First-principles data

compound & space group & case & functional & remark & result & measured \\
\hline
PtCr$_2$O$_8$ & No. 12 & - & r2SCAN+rVV10 & - & ΔH$_f$ -1.4 eV/atom & - \\
Cd2ZnS3 & Imm2 & Au on Zn's site & the study of a defect (r2SCAN, against HSE06's band edges, with one trapped carrier's self-interaction removed) & - & ΔH$_f$ of the defect at E$_F$ = E$_{VBM}$ + E$_g$/2 in its most favorable growth limit 1.08 eV & - \\
mullite-type Bi$_2$Ga$_4$O$_9$ & - & gap: HSE06 & the Bethe-Salpeter equation (on r2SCAN's bands) & - & BSE-calculated electron–hole binding energy of the lowest-lying spin-singlet exciton 0.427 eV; energy of the first bright exciton relative to the lowest singlet exciton 86 meV; splitting between the lowest singlet and the first non-dark singlet 86 meV; first bright exciton's total oscillator strength 0.30 per nm³; oscillator strength of the first bright exciton along its strongest polarization direction 0.9 per nm³; exciton singlet–triplet splitting 227.4 meV & - \\
K$_3$SiTe$_3$ & No. 12 & - & r2SCAN+rVV10 & - & mean atomic volume 37 Å^3/atom & volume = 37.13 Å³/atom (diffraction) \\
Ca$_2$Pd$_6$Sb & No. 166 & (10$\bar{1}$1) facet & r2SCAN & - & work function φ 4.0 eV & - \\
NiAs-type MgTe & No. 194 & temperature: 300, carriers: electrons, doping: 19 & r2SCAN's bands with HSE06's correction to the gap (with spin-orbit coupling) & - & calculated energy gap including spin-orbit interaction 1.26 eV & MgTe (F-43m): band gap = 3.6 eV \\
AgCuHgSiSe$_4$ & No. 82 & - & r2SCAN & - & mass density 6.17 g/cm³; energy above the convex hull of competing phases 8 meV atom⁻¹; cohesive energy (E$_{coh}$) 3.08 eV/atom & - \\
TiV2Ga & Cmcm & - & PBEsol & - & mean atomic volume 14 Å^3/atom & - \\
NaTlTi$_4$(PO$_4$)$_6$ & No. 148 & - & HSE06 & - & calculated minimum direct band gap 4.00 eV; calculated energy gap including spin-orbit interaction 3.95 eV; mass density 3.54 g/cm³; energy above the convex hull of competing phases 7 meV atom⁻¹ & - \\
Gd$_3$Y$_5$O$_{12}$ & No. 1 & B interstitial defect (B$_{\mathrm{i}}$) & r2SCAN & - & E$_{bind}$ (single B interstitial) -3.31 eV; relaxation volume of one B interstitial 7.1 Å³; change in the cell's net magnetic moment due to a single boron interstitial -1 μB & - \\
2H-TaS$_2$ & No. 194 & (0001) facet & rev-vdW-DF2 & - & work function φ 6.1 eV & TaS2 (P63/mmc): work function = 5.6 eV \\
stannite Cu$_2$HgSnSe$_4$ & No. 121 & face: (0 0 1) & r2SCAN & - & weighted surface energy γ̄ (Wulff shape) 0.35 J m⁻²; percentage of total facet area from the dominant form in the equilibrium morphology 40 %; flatness of the equilibrium crystal shape 1.29; particle elongation (Gibbs–Wulff construction) 1; ECS sphericity 0.93; formation energy at a particle size of 5 nm -0.264 eV/atom & - \\
RbSnIO6 & P6322 & - & HSE06 & - & calculated VBM–CBM gap 4.3 eV & - \\
NiCu$_2$ & No. 164 & - & r2SCAN & - & shear modulus G 73 GPa; E-modulus 194 GPa & - \\
HfGeO4 & I41/a & compare: mixture & RPBE against the same mixture relaxed again & - & RPBE energy relative to the mixture of competing phases -9 meV atom⁻¹ & - \\
VNi$_6$Al & No. 225 & - & r2SCAN+rVV10 & the magnetic order is undecided & magnetic moment 0.0 μB/atom & - \\